Measurements on LiCoO2 (R-3m) find a volume of 8.06 Å³/atom (diffraction). Within r2SCAN+U, layered LiCoO2 (R-3m) is found to have a volume per atom of 8.0 Å³/atom.
Zr₃B₄ (Immm) was studied in r2SCAN, where its maximum local moment m_max equals 0.05 Bohr magnetons, its saturation magnetic polarisation Js equals 0.03 T, its magnitude of the spin polarization at the Fermi level equals 30 % and its energy gain of the FM state over the most stable alternative spin configuration equals 1 meV per magnetic atom.
Experimentally, PbF2 (phase not stated) has a density of 8.24 g/cm³ (298 K) and a cohesive energy of 244.2 kcal/mol. Within r2SCAN, PbF₂ (Pnma) is found to have a theoretical density of 6.64 g cm⁻³ and an atomisation energy per atom of 4.00 eV per atom.
Rb₂BaPuO₆ (R3̄) was studied in r2SCAN, where its volume per atom equals 18.8 Å³/atom.
Within HSE06, KAuO (Imma) is found to have a total magnetic moment per atom of 0.00 Bohr magnetons per atom.
CuAsO4 (C2/c) was studied in r2SCAN, where its total magnetic moment per atom equals 0.00 Bohr magnetons per atom.
Within HSE06, Ra₇O₄I₆ (C2/m) is found to have a theoretical band gap of 2.74 eV.
Rh₂Se₃ (Pbcn) (no spin) was studied in r2SCAN+rVV10, where its theoretical density equals 8.11 g cm⁻³, its atomisation energy per atom equals 4.47 eV per atom and its electronic density of states at the Fermi level N(EF) equals 0.064 per eV per atom.
Re₃OsN (P3̄m1) was studied in r2SCAN, where its volume per atom equals 12.6 Å³/atom.
Experiment gives NaTaF6 (Fm-3m) a bulk modulus of 14.47 GPa (high-pressure powder diffraction). NaTaF₆ (Fm3̄m) was studied in r2SCAN, where its compression modulus equals 26 GPa.
Within PBE, CePt₂Sn₂ (P4/nmm) is found to have a total magnetic moment per atom of 0.00 Bohr magnetons per atom.
Within PBE, ScZrRuAl (F4̄3m) is found to have a formation energy from the elements of -0.48 eV per atom.
SmRh₅ (P6/mmm) was studied in PBE, where its theoretical density equals 10.68 g cm⁻³, its ΔE vs. competing phases equals 62 meV/atom and its electronic density of states at the Fermi level N(EF) equals 1.33 per eV per atom.
In experiments on UO2Cl2 (Pnma), the volume is 20.99 Å³/atom (diffraction). Within r2SCAN+U, UO₂Cl₂ (R3̄) is found to have a volume per atom of 27.3 Å³/atom.
Within HSE06, Cs2LiCo(CN)6 (Fm-3m) is found to have a theoretical minimum direct band gap of 6.84 eV.
Within r2SCAN, FeRh4 (I4/m) is found to have a maximum local moment m_max of 3.34 Bohr magnetons, a saturation magnetic polarisation Js of 0.00 T, a magnitude of the spin polarization at the Fermi level of 0.0 % and an energy gain of the FM state over the most stable alternative spin configuration of -44 meV per magnetic atom.
NaIr₂Si₂ (I4/mmm) (no spin) was studied in r2SCAN, where its compression modulus equals 142 GPa.
When H5ClO2 (P21/c) is measured, the volume is 9.90 Å³/atom (diffraction). Within r2SCAN+rVV10, (H₃O)Cl·H₂O (Pm) is found to have a volume per atom of 10.3 Å³/atom.
Within r2SCAN, TiFeAl (Ama2) is found to have a maximum local moment m_max of 2.35 Bohr magnetons, a saturation magnetic polarisation Js of 0.29 T and a magnitude of the spin polarization at the Fermi level of 5 %.
Within r2SCAN+rVV10, La₈Ru₃I₄ (R3̄m) is found to have a volume per atom of 32.9 Å³/atom.
Within a Pourbaix diagram (r2SCAN+D4, with tabulated energies of ions and oxides), antimonselite (Sb₂Se₃) is found to have a worst-case fractional loss of atoms except O and H by dissolution or volatilisation at pH 1 for potentials from −0.7 to 0.7 V of 100 %, a volume ratio of oxygen-containing solid products to the parent phase at its least stable potential between −0.7 and 0.7 V at pH 1 of 0.0 and a max. ΔG_pbx (pH 1, −0.7 to 0.7 V) of 0.99 eV per atom.
Within HSE06, Ba₂LaTaO₆ (R3̄) is found to have a theoretical band gap of 5.16 eV.
In experiments on GeSe2 (P21/c), the band gap is 2.5 eV (crystalline). GeSe₂ (Fdd2) was studied in HSE06, where its theoretical minimum direct band gap equals 2.53 eV.
Within r2SCAN, K4MgBeSi4O12 (I-4) is found to have a theoretical density of 2.07 g cm⁻³, a ΔE vs. competing phases of 52 meV/atom and an atomisation energy per atom of 5.55 eV per atom.